Calculated properties

| Formula | Space group | Case | Method | Remark | Result | observed |
|---|---|---|---|---|---|---|
| Hf$_{5}$Pd$_{3}$ (110) | P4/mmm | 6.9 Å thin film | r²SCAN+SOC | - | WF 3.85 eV | - |
| TaMo3Ge4Si4 | Pm | Ga substituting for Si (next to 3 Ge, 3 Mo, 2 Si and 1 Ta), 12.5% Ga | DFT (r2SCAN) | - | a-axis lattice constant 6.266 Å; lattice parameter b 3.384 Å; c lattice constant 8.642 Å; average distance from the dopant site to its 9 nearest neighbors 2.643 Å; relative change in volume per atom 0.765 % | - |
| Ga$_{2}$AlAsSb$_{2}$ | P2 | Sn-on-Sb substitution (site 3 of 3), sublattice concentration 1/8 | DFT (r2SCAN) | - | a-axis lattice constant 5.959 Å; lattice parameter b 5.980 Å; c lattice constant 9.519 Å; average distance from the dopant site to its 4 nearest neighbors 2.608 Å; relative change in volume per atom 0.072 % | - |
| RhAl4Ge | I41/amd | - | DFT (r2SCAN) | - | density of states N(E) averaged over approximately E$_{F}$ ± 0.4 eV 0.256 states/eV per atom | - |
| RhAl$_{2}$ (10$\bar{1}$0) | P$\bar{6}$2m | 12.3 Å thin film | DFT (r2SCAN) | - | surface energy per unit area 1.86 J/m² | - |
| Lu$_{2}$Ga$_{2}$B$_{4}$O$_{11}$N | P1 | - | hybrid DFT (HSE06) | - | calculated largest eigenvalue gap in the neighborhood of the Fermi level 3.118 eV; calculated energy gap between occupied and unoccupied states 3.118 eV; maximum atom-resolved spin moment 0.505 Bohr magnetons | - |
| BaHgSe2 | Pmc21 | - | DFT (r2SCAN) | - | calculated largest eigenvalue gap in the neighborhood of the Fermi level 1.190 eV; calculated energy gap between occupied and unoccupied states 1.190 eV | band gap = 1.56 eV (optical diffuse reflectance spectroscopy) |
| Cs$_{2}$MnCl$_{6}$ | Fm$\bar{3}$m | neutral Cl monovacancy, supercell of 36 atoms | DFT (PBEsol) | - | net spin magnetisation per cell 13 Bohr magnetons; maximum atom-resolved spin moment 3.457 Bohr magnetons | - |
| La2Co2Si | R-3m | neutral Si vacancy, 35-atom cell, from the pure elements | DFT (PBEsol) | - | formation enthalpy 3.77 eV | - |
| La3AgAl3Ge2 | P-62m | - | hybrid DFT (HSE06) | doubtful: it includes the strain energy of another functional's geometry | formation energy from the elements -0.67 eV atom⁻¹ | - |
| KCN (010) | Cc | 8.7 Å thin film | DFT (r2SCAN) | - | conduction band minimum below the vacuum level 0.66 eV | - |
| fluorite CaF$_{2}$ (311) | - | 6.5 Å thin film | SG4 | - | ionisation energy 7.93 eV | CaF2 (Fm-3m): ionisation energy = 11.96 eV (printed as work function, counted from valence band top) |
| MoReS$_{3}$Te | Pm | freestanding sheet, N = 2 layers | HSE06+D3(BJ) | - | calculated electronic band gap 0.00 eV | - |
| Mg3Y3Rh2Zn | P-62m | - | DFT (PBEsol) | - | incompressibility 77 GPa | - |
| Pt$_{2}$PdNi$_{3}$ (11$\bar{2}$0) | P3m1 | 5.3 Å thin film | DFT (PBEsol) | - | average nearest-neighbor distance 2.441 Å; separation of the film's two opposite outermost atomic planes 4.027 Å; closest atom–atom distance 2.334 Å | - |
| BaIn$_{2}$As$_{2}$ | P2/m | Ge-on-As substitution (site 2 of 4), sublattice concentration 1/16 | hybrid DFT (HSE06) | - | substitution energy 1.54 eV | - |